r²SCAN gives cubic Ti-Mo compound TiMo$_3$ [Fm$\bar{3}$m] a calculated band gap of 0.00 eV.

HSE predicts that monoclinic rubidium hafnium bismuth sulfide Rb$_4$HfBi$_2$S [Pm] has a calculated band gap of 0.39 eV.

r2SCAN+rVV10 predicts that hexagonal potassium niobium sulfide KNb$_2$S$_4$ [P$\bar{6}$m2] has a calculated band gap of 0.00 eV.

HSE gives monoclinic NaSbS$_2$ [Pc] a calculated band gap of 1.56 eV. Measurements on NaSbS2 (C2/c) find an optical gap of 1.73 eV (at room temperature, by diffuse reflectance, on a powder).

HSE gives chalcopyrite CuGaTe2 [I-42d] a calculated band gap of 1.38 eV. Measurements on it find a band gap of 1.2 eV.

HSE gives trigonal potassium tin fluoride K$_2$SnF$_6$ [P$\bar{3}$m1] a calculated band gap of 7.86 eV.

DD-RSH-CAM with spin-orbit coupling predicts that tetragonal lithium silver bromide LiAgBr$_2$ [I4$_1$/amd] has a calculated band gap of 4.02 eV.

r2SCAN+rVV10 predicts that monoclinic copper thorium telluride CuTh$_2$Te$_6$ [P2$_1$/m] has a calculated band gap of 0.00 eV.

HSE predicts that cubic potassium vanadium oxide K$_3$VO$_4$ [P2$_1$3] has a calculated band gap of 5.74 eV.

DD-r2SCANH with spin-orbit coupling gives orthorhombic CdSiSe$_2$S [C222$_1$] a calculated band gap of 3.75 eV.

HSE predicts that Li3N [P6/mmm] has a calculated band gap of 2.00 eV. Experimentally, Li3N (P6/mmm) has a band gap of 2.2 eV (300 K).

r²SCAN gives trigonal calcium aluminum silicide CaAlSi$_3$ [P3m1] a calculated band gap of 0.00 eV.

HSE gives rhombohedral Sr$_3$Ge$_2$O$_3$Te$_3$ [R3m] a calculated band gap of 1.81 eV.

G0W0 with spin-orbit coupling gives orthorhombic thallium gallium sulfide TlGaS$_3$ [Cmc2$_1$] a calculated band gap of 1.43 eV.

r2SCAN+rVV10 gives orthorhombic BaZnOS [Cmcm] a calculated band gap of 2.62 eV. In experiments on it, the optical gap is 3.9 eV (give or take 0.3, at an unstated temperature, by diffuse-reflectance spectroscopy).

r²SCAN gives hexagonal Pd-Cd-Tl compound Pd$_3$CdTl$_2$ [P6/mmm] (spin-unpolarized) a calculated band gap of 0.00 eV.